DFT results

We ran r2SCAN+D4 on GeSiF8 (I41/a) and found that its volume is 14 Å³/atom.
We ran r2SCAN+rVV10 on Mg3Si2O5(OH)4 (P31m) and found that its volume is 10 Å³/atom. In the lab, Mg3Si2O5(OH)4 (P31m) shows a volume of 9.95 Å³/atom (diffraction).
When Th₂CN₄ (Fmmm, No. 69) is calculated with r2SCAN+rVV10, the volume is 16 Å³/atom.
When NbCs₃F₈ (I4̄2m, No. 121) is calculated with r2SCAN meta-GGA, the volume is 19 Å³/atom.
When V₂SnTi₃S₄ (P6̄m2, No. 187) is calculated with DFT (PBE), the volume is 16 Å³/atom.
We ran r2SCAN meta-GGA on In₂Tm₆B (Fm3̄m, No. 225) and found that its volume is 26 Å³/atom.
When EuSb3O8 (C2) is calculated with r2SCAN meta-GGA, the volume is 13 Å³/atom.
We ran r2SCAN meta-GGA on cubic Laves phase LaAl2 (Fd-3m) and found that its volume is 22 Å³/atom.